According to DFT (PBEsol), fcc Ca (pressurized to 1.5 GPa) has an isotropic Poisson ratio (VRH) of 0.340, a vL (polycrystal) of 4.309 km/s, a polycrystalline transverse sound velocity of 2.123 km/s and an elastic-constant Debye temperature TD of 211.8 K. As measured, Ca (Fm-3m) at ambient pressure has a Poisson's ratio of 0.3 (polycrystal, 298 K) and a transverse speed of sound of 2.49 km/s. As measured, Ca (fcc, Fm-3m) at ambient pressure has a Debye temperature of 230 K. As measured, Ca (α (Cu type, fcc), Fm-3m) at ambient pressure has a longitudinal speed of sound of 4180 m/s.

At the DFT (PBEsol) level, NbO [Pm-3m] shows an isotropic Poisson ratio (VRH) of 0.254, a vL (polycrystal) of 8.018 km/s, a polycrystalline transverse sound velocity of 4.602 km/s and an elastic-constant Debye temperature TD of 660.3 K. Experiment gives it a Debye temperature of 657 K (ordered defect NaCl, calorimetric, extrapolated to 0 K).